Task: estimate the r²SCAN+D4 result for monoclinic BiZnO2Cl (P2_1/m).
Answer: calculated least direct gap 2.28 eV

Q: What does HSE06 give for monoclinic LiBeN (P2_1/c)?
A: The calculated least direct gap is 3.22 eV.

Task: estimate the HSE06 result for rhombohedral LuAlCO (R-3m).
Answer: calculated least direct gap 2.31 eV

Q: What does HSE06 give for CsSrH3 (Pm-3m)?
A: The calculated least direct gap is 3.85 eV.

Q: What does HSE06 give for monoclinic K2NaBiBr6 (P2_1/c)?
A: The calculated least direct gap is 4.31 eV.

Q: What does HSE06 give for trigonal BaMg2P2 (P-3m1)?
A: The calculated least direct gap is 2.50 eV.

Task: estimate the HSE06 result for CsLuS2 (R-3m).
Answer: calculated least direct gap 3.76 eV

Task: estimate the HSE06 result for UO3 (Pm-3m).
Answer: calculated least direct gap 3.63 eV
As measured, UO3 (P21) has a band gap of 2.17 eV (experimental value quoted from Idriss).

Q: What does r²SCAN give for cubic Ag2BeCl4 (Fd-3m)?
A: The calculated least direct gap is 2.98 eV.

Q: What does HSE06 give for Li2Si2O5 (Ccc2)?
A: The calculated least direct gap is 7.28 eV.

Q: What does HSE06+D3 give for monoclinic Cu2ZnGeO4 (P2/m) (no spin)?
A: The calculated least direct gap is 2.40 eV and the density is 6.32 g/cm³.

Task: estimate the r²SCAN+rVV10 result for TlPb2BiO4 (Cmm2).
Answer: calculated least direct gap 1.52 eV

Q: What does r²SCAN give for tetragonal KLi5O3 (P4/nmm)?
A: The calculated least direct gap is 3.33 eV.

Task: estimate the r²SCAN+rVV10 result for LiHS (Ama2).
Answer: calculated least direct gap 3.86 eV

Task: estimate the HSE06 result for hexagonal CsAs4O6Br (P6/mmm).
Answer: calculated least direct gap 4.48 eV

Task: estimate the HSE06 result for monoclinic Cu3Mg2TaO6 (C2/m).
Answer: calculated least direct gap 3.06 eV

Task: estimate the HSE06 result for K3Cu3Se2S (Pmmn).
Answer: calculated least direct gap 1.67 eV

Q: What does HSE06 give for monoclinic Cs2Zn2O3 (C2/m)?
A: The calculated least direct gap is 3.34 eV.

Q: What does HSE06 give for NaMgGeSe3 (P-31m)?
A: The calculated least direct gap is 2.98 eV.

Task: estimate the HSE06 result for NaTaO2 (P63/mmc).
Answer: calculated least direct gap 2.46 eV

Q: What does r²SCAN give for monoclinic BiScGeTe4 (P2_1/m)?
A: The calculated least direct gap is 0.88 eV.

Task: estimate the HSE06 result for chalcopyrite BeCN2 (I-42d).
Answer: calculated least direct gap 5.18 eV

Q: What does HSE06 give for CaGeCl4 (C2/m)?
A: The calculated least direct gap is 4.16 eV.

Q: What does HSE06 give for Cu3PS4 (Pmn21)?
A: The calculated least direct gap is 2.37 eV.